{"formula": "K2Mo3O10", "sg": "C2/c", "xc": "RPBE", "remark": "it relaxed far from the starting structure", "electronic part of the relative permittivity (εel)": 2.84}
{"formula": "thenardite (sodium sulfate)", "xc": "LDA", "electronic part of the relative permittivity (εel)": 2.34}
{"formula": "beryllonite (sodium beryllium phosphate)", "xc": "r2SCAN0", "electronic part of the relative permittivity (εel)": 2.34}
{"formula": "green phase BaHo2CuO5", "xc": "revPBE+D3", "electronic part of the relative permittivity (εel)": 6.38}
{"formula": "langasite-type STGS", "xc": "PBE", "electronic part of the relative permittivity (εel)": 3.44}
{"formula": "CdI2-type cobalt(II) bromide", "case": "geometry from r2SCAN with Grimme's D3 correction", "xc": "HSE06", "remark": "on the structure from r²SCAN+D3", "electronic part of the relative permittivity (εel)": 4.07}
{"formula": "α-lithium orthoborate", "xc": "PBE0", "electronic part of the relative permittivity (εel)": 2.48}
{"formula": "defect stannite HgIn2Te4", "measured": "electronic permittivity = 8.57 (defect stannite, single crystal, in the basal plane, 300 K, infrared reflectivity)", "xc": "r2SCAN+D3", "electronic part of the relative permittivity (εel)": 9.78}
{"formula": "strontium nitrate (Sr(NO3)2)", "sg": "Pa-3, cubic", "measured": "electronic permittivity = 2.46", "xc": "r2SCAN", "electronic part of the relative permittivity (εel)": 2.47}
{"formula": "α-potassium nitrate", "case": "r2SCAN-D4 optimized structure", "xc": "r2SCAN", "electronic part of the relative permittivity (εel)": 2.10}
{"formula": "tetragonal scheelite BiVO4", "sg": "I41/a", "xc": "HSE06", "electronic part of the relative permittivity (εel)": 5.88}
{"formula": "calcium metatantalate (CaTa2O6)", "sg": "Pnma, orthorhombic", "case": "with r2SCAN cell and atomic positions", "xc": "r2SCAN with independent particles and HSE06's gap", "electronic part of the relative permittivity (εel)": 4.30}
{"formula": "Sr2YNbO6", "sg": "P21/c", "xc": "HSE06+D3", "electronic part of the relative permittivity (εel)": 4.01}
{"formula": "wurtzite zinc sulfide", "measured": "ZnS (zincblende, F-43m): electronic permittivity = 5.07", "xc": "HSE06", "electronic part of the relative permittivity (εel)": 5.09}
{"formula": "CaSnSiO5", "sg": "C2/c, monoclinic", "case": "cell and ions relaxed in r2SCAN+rVV10", "xc": "r2SCAN", "electronic part of the relative permittivity (εel)": 3.22}
{"formula": "chalcopyrite silver gallium sulfide", "sg": "I-42d, tetragonal", "measured": "electronic permittivity = 5.7 (chalcopyrite)", "xc": "PBEsol", "electronic part of the relative permittivity (εel)": 7.62}
{"formula": "rhombohedral Sb2Te3", "sg": "R-3m", "measured": "electronic permittivity = 32.5 (along c)", "xc": "HSE06", "electronic part of the relative permittivity (εel)": 25.9}
{"formula": "CoTa2O6", "sg": "P42/mnm", "case": "on the r2SCAN+rVV10 structure", "xc": "HSE06", "remark": "on the structure from r²SCAN+rVV10", "electronic part of the relative permittivity (εel)": 4.86}
{"formula": "sanmartinite (zinc tungstate)", "xc": "RPBE", "remark": "it relaxed far from the starting structure", "electronic part of the relative permittivity (εel)": 3.72}
{"formula": "samarium scandate (SmScO3)", "sg": "Pnma, orthorhombic", "xc": "BLYP", "electronic part of the relative permittivity (εel)": 4.73}
{"formula": "gallium phosphide (GaP)", "measured": "electronic permittivity = 8.998 (single crystal, 300 K, infrared optical measurement)", "xc": "B3LYP", "electronic part of the relative permittivity (εel)": 9.19}
{"formula": "In2Te3", "sg": "Imm2", "xc": "r2SCAN+D3", "electronic part of the relative permittivity (εel)": 9.09}
{"formula": "BaLa2ZnO5", "sg": "I4/mcm, tetragonal", "xc": "revPBE", "electronic part of the relative permittivity (εel)": 4.76}
{"formula": "spinel cadmium chromite", "case": "with r2SCAN cell and atomic positions", "measured": "electronic permittivity = 4.6 (cubic spinel, single crystal, infrared reflectivity fit)", "xc": "HSE06", "remark": "on the structure from r²SCAN", "electronic part of the relative permittivity (εel)": 4.47}
{"formula": "neodymium phosphate (NdPO4)", "sg": "P21/c, monoclinic", "case": "r2SCAN-D4 optimized structure", "xc": "r2SCAN", "electronic part of the relative permittivity (εel)": 3.32}
{"formula": "spinel cobalt chromite", "case": "geometry from r2SCAN with Grimme's D3 correction", "xc": "HSE06", "remark": "on the structure from r²SCAN+D3", "electronic part of the relative permittivity (εel)": 4.74}
{"formula": "α-alumina", "measured": "electronic permittivity = 3.1 (single crystal, 300 K)", "xc": "revPBE+D3", "electronic part of the relative permittivity (εel)": 3.24}
{"formula": "rock-salt rubidium iodide", "sg": "Fm-3m, cubic", "case": "cell and ions relaxed in r2SCAN+rVV10", "measured": "electronic permittivity = 2.72", "xc": "r2SCAN+rVV10 with independent particles and G0W0's gap", "electronic part of the relative permittivity (εel)": 2.61}
{"formula": "rhombohedral Bi2Te3", "sg": "R-3m", "measured": "electronic permittivity = 50 (along c)", "xc": "r2SCAN+D3", "electronic part of the relative permittivity (εel)": 24.1}
{"formula": "neodymium aluminate perovskite", "sg": "R-3c, rhombohedral", "case": "cell and ions relaxed in r2SCAN+rVV10", "xc": "r2SCAN", "electronic part of the relative permittivity (εel)": 4.25}
{"formula": "strontium pyroniobate (Sr2Nb2O7)", "sg": "Cmc21, orthorhombic", "xc": "r2SCAN0", "electronic part of the relative permittivity (εel)": 3.89}
{"formula": "wolframite-type manganese molybdate", "sg": "P2/c, monoclinic", "xc": "revPBE", "electronic part of the relative permittivity (εel)": 9.67}